DFT results

| Crystal | Symmetry | Theory | Volume [Å³ per atom] | measured |
|---|---|---|---|---|
| Mn2CuSn | Ama2 | DFT-PBEsol | 13.7 | - |
| MgZn2O3 | Cm | SevenNet-l3i5 (machine-learned potential) | 12.4 | - |
| MoN5Ti4 | No. 12 | DFT-PBEsol | 9.4 | - |
| magnesium silicon nitride | No. 156 | DFT-PBE | 11.2 | - |
| C3Si5 | No. 215 | DFT (LDA) | 12.1 | - |
| C3NZr4 | No. 221 | SevenNet-0 (machine-learned potential) | 13.0 | - |
| CHfNNb | No. 160 | PET-OMAD-S (machine-learned potential) | 11.3 | - |
| Pt2NiPd2 | Cm | EAM (force field) | 14.0 | - |
| InGaO3 | R-3 | PET-OMat-S (machine-learned potential) | 11.6 | InGaO3 (P63/mmc): volume = 11.42 Å³/atom (diffraction) |
| NaSbSeTe | No. 160 | DFT-PBEsol | 28.0 | - |
| NiCuAg | Cmcm | MACE-MPA-0 (machine-learned potential) | 13.7 | - |
| Zn2CdHg3S3Te3 | Cm | PET-OMat-S (machine-learned potential) | 29.3 | - |
| rock-salt lead monotelluride | No. 225 | LAK | 37.8 | volume = 29.18 Å³/atom (diffraction) |
| calcium pernitride | No. 139 | DFT-PBEsol | 12.4 | - |
| TiO2 | P3221 | DFT-PBE | 20.2 | TiO2 (P42/mnm): volume = 10.40 Å³/atom (diffraction) |
| B4ScTi | No. 71 | PET-OMat-S (machine-learned potential) | 9.3 | - |